DFT results

compound & space group & theory & V/N [Å³ per atom] & measured \\
\hline
PbMg₂F₆ & No. 162 & r²SCAN & 14 & - \\
Nb4O5 & P42/nmc & r²SCAN & 12 & volume 11.83 Å³/atom (diffraction) \\
Ti₃GaC & No. 221 & r²SCAN & 14 & - \\
Sm₂Fe₁₇N₃ (SmFeN) & No. 166 & r²SCAN & 13 & - \\
CaV₃O₆ & No. 14 & r²SCAN+U & 11 & - \\
Cu₃SiO₄ & No. 121 & r²SCAN+U+rVV10 & 11 & - \\
HgSH & P21/c & r²SCAN+D4 & 20 & - \\
ZnGaAlS4 & I-4 & r²SCAN & 21 & - \\